Calculated properties

CsYCdSe3 (space group Cmcm, orthorhombic), +2% biaxial strain in the (010) plane, other dimensions held
functional: AM05
theoretical band gap: 2.22 eV
expt.: CsYCdSe3 (Cmcm): optical gap 2.54 eV (for light along the 11.1 Å axis, at an unstated temperature, by optical absorption, on a single crystal)

Ti3SiSe8 (space group C2/m, monoclinic)
functional: PBE
theoretical band gap: 0.00 eV

MgCdSe2 (space group P3m1, trigonal)
functional: LDA
theoretical band gap: 1.27 eV

CsCdF2I (space group Pmmm, orthorhombic), +1% biaxial strain in the (001) plane
functional: PBE0@PBE
theoretical band gap: 3.91 eV

VWN2 (space group Pmm2, orthorhombic)
functional: TPSS
theoretical band gap: 0.00 eV

ScInN2 (space group R-3m, rhombohedral), at 6 GPa
functional: HSEsol
theoretical band gap: 3.08 eV

Li2TaNbO6 (space group Amm2, orthorhombic), -0.75% biaxial strain in the (100) plane
functional: HSE06@PBE
theoretical band gap: 5.38 eV

cubic BaZrO3 (space group Pm-3m)
functional: LDA
theoretical band gap: 3.09 eV
expt.: band gap 4.93 eV (powder, diffuse reflectance)

HfSiO4 (space group F-43m, cubic)
functional: GW (G0W0 from PBE)
theoretical band gap: 7.08 eV
expt.: HfSiO4 (amorphous): band gap 6.0 eV

MgCoO2 (space group Pmn21, orthorhombic), -1% biaxial strain in the (010) plane
functional: PBE+U
theoretical band gap: 1.17 eV

WMo2Si6 (space group C222, orthorhombic), +1.5% biaxial strain in the (010) plane, other dimensions held
functional: HSEsol
theoretical band gap: 0.45 eV

ZrPtS4 (space group P2/m, monoclinic), +3% uniaxial strain along [010]
functional: HSE03
theoretical band gap: 0.93 eV

Ga3AlN4 (space group P3m1, trigonal), +2.4% biaxial strain in the (10-10) plane, other dimensions held
functional: r2SCAN
theoretical band gap: 2.34 eV
expt.: Al0.25Ga0.75N (alloy, amorphous): optical gap 4.1 eV (film, from transmission cutoff near 300 nm, UV-visible transmission)

Nowotny–Juza LiZnP, +0.5% uniaxial strain along [001]
functional: HSE06@PBE
theoretical band gap: 1.91 eV
expt.: unstrained LiZnP (F-43m): band gap 2.04 eV (optical measurement at room temperature)

InAlSb2 (space group P-4m2, tetragonal), -1.5% biaxial strain in the (001) plane
functional: PBEsol
theoretical band gap: 0.59 eV

Al4HfZrC5 (space group R3m, rhombohedral), +2.4% biaxial strain in the (0001) plane
functional: PBEsol
theoretical band gap: 0.00 eV

YScIn2N4 (space group C2/m, monoclinic)
functional: mBJ
theoretical band gap: 2.76 eV

RuP2 (space group Pnnm, orthorhombic), on the lattice of RuAs2
functional: r²SCAN0
theoretical band gap: 1.92 eV
expt.: unstrained RuP2 (Pnnm): optical gap 0.8 eV (298 K)

PbZrO3 (space group P4mm), +1.5% biaxial strain in the (100) plane
functional: PBE
theoretical band gap: 2.21 eV

PbAl2ZrO6 (space group R32, rhombohedral)
functional: PBE0@PBE
theoretical band gap: 4.38 eV

Ba2ZrSnO6 (space group P4/mmm, tetragonal)
functional: GW (G0W0 from PBE)
theoretical band gap: 3.44 eV
expt.: BaZr0.5Sn0.5O3 (alloy, Pm-3m): band gap 4.2 eV (UV-vis diffuse reflectance at room temperature)

KSbO3 (space group Pnma, orthorhombic), +2.4% biaxial strain in the (100) plane, other dimensions held
functional: HSE06@PBE
remark: doubtful: a single step from semilocal orbitals may not be sound here
theoretical band gap: 0.37 eV

NaEuCd2 (space group P4/mmm), on the lattice of NaEuTl2
functional: PBE
theoretical band gap: 0.00 eV

CaMg4Y (space group P-6m2, hexagonal), +1.6% biaxial strain in the (0001) plane
functional: r2SCAN
theoretical band gap: 0.00 eV